Simulation summary

GGA-PBEsol run on Mo4ZrNb [F-43m] finished: lowest optical phonon at the zone centre (negative if imaginary) = 157.3 cm⁻¹
AFQMC run on hexagonal ZnS finished: cohesive energy = 3.229 eV/atom; vs lab value: ZnS (phase not stated): cohesive energy = 3.18 eV per atom (bulk 3D crystal)
r²SCAN run on SnHg4Se2Te3 [Cm] finished: calculated band gap = 0.00 eV
GGA-PBEsol run on Ge2SnN4 [R3m] finished: shear modulus (Hill average) = 125.2 GPa, Young's modulus (Hill average) = 312.1 GPa, elastic constant C11 = 399.4 GPa, elastic constant C12 = 125.0 GPa, elastic constant C13 = 92.39 GPa
GGA-PBEsol run on ordered GaSe0.75S1.25 [P1] finished: longitudinal speed of sound in a polycrystal = 3.393 km/s, transverse speed of sound in a polycrystal = 2.042 km/s, elastic Debye temperature = 238.3 K
HSE run on Co2SbAsS2 [P21], +2% uniaxial strain along [001] finished: volume = 15.6 Å³/atom
r²SCAN run on GaN [Cmc21] finished: volume = 11.4 Å³/atom; vs lab value: GaN (P63mc): volume = 11.52 Å³/atom (diffraction)
GGA-PBEsol run on Ag3Ti2Hf [P4/mmm], in the HfTi2Zn3 lattice finished: net magnetic moment = 0.29 μB/atom
SCAN+rVV10 run on AuCuIn4 [I422] finished: volume = 20.2 Å³/atom
r²SCAN run on Zr2HfN [P63/mmc], on the lattice of Zr2TiN finished: density of states within about 0.2 eV of the Fermi level = 0.759 states/eV per atom
LDA run on Ir3Fe [P4/mmm], (110) biaxial strain, ε_∥ = +3.6%, ε_⊥ = 0 finished: net magnetic moment = 0.00 μB/atom
r²SCAN run on Ca2IrSi [Amm2] finished: volume = 24.1 Å³/atom